Computed values

α-silicon nitride (+2% biaxial strain in the (0001) plane) was studied in DFT-PBE, where its strain energy equals 12.16 meV atom⁻¹ and its average in-plane stress (tensile positive) equals 9.111 GPa. MnTaC2 (space group #38) (on the lattice of MnVC2) was studied in DFT-PBEsol, where its average nearest-neighbour interatomic distance equals 1.804 angstrom and its mean Ta-site bond distance (CN = 15) equals 2.407 angstrom. Within PBE+D3(BJ), MoReS4 (space group #8) (+1% biaxial strain in the (100) plane) is found to have a length of lattice vector a of 12.06 angstrom, a lattice parameter b of 3.150 angstrom, a c of 5.515 angstrom, a ρ_calc of 6.582 g/cm3, an average nearest-neighbour interatomic distance of 2.388 angstrom and a minimum first-shell distance around Mo of 2.399 angstrom. Experimentally, SiC (P63mc) has a volume of 10.34 Å³/atom (diffraction). 2H-silicon carbide (space group #186) (started as wurtzite) was studied in GFN1-xTB (tight binding), where its V/N equals 11.3 Å3/atom. LaB2 (space group P6/mmm) (+3% biaxial strain in the (11-20) plane, other dimensions held) was studied in DFT-PBE, where its density of states within about 0.2 eV of the Fermi energy equals 0.616 states/eV per atom, its Fermi velocity averaged over the Fermi surface equals 5.005 10⁵ m/s and its average in-plane stress (tensile positive) equals 5.118 GPa. Within PBE+D3(BJ), W3SnSSe7 (space group #156) (-2.4% biaxial strain in the (0001) plane) is found to have a density of states within about 0.4 eV of the Fermi energy of 0.240 states/eV per atom, a strain energy of 17.98 meV atom⁻¹ and an average in-plane stress (tensile positive) of -1.849 GPa. In experiments on BaZrO3 (Pm-3m), the smallest direct gap is 4.86 eV (cubic perovskite, UV-visible transmittance). cubic barium zirconate was studied in optB88-vdW, where its theoretical direct gap E_g,dir equals 3.359 eV. Within DFT-r2SCAN, La2Mg3Cd5 (space group Amm2) is found to have a length of lattice vector a of 6.502 angstrom, a lattice parameter b of 7.026 angstrom, a c of 11.33 angstrom, a ρ_calc of 5.857 g/cm3 and an average nearest-neighbour interatomic distance of 2.928 angstrom.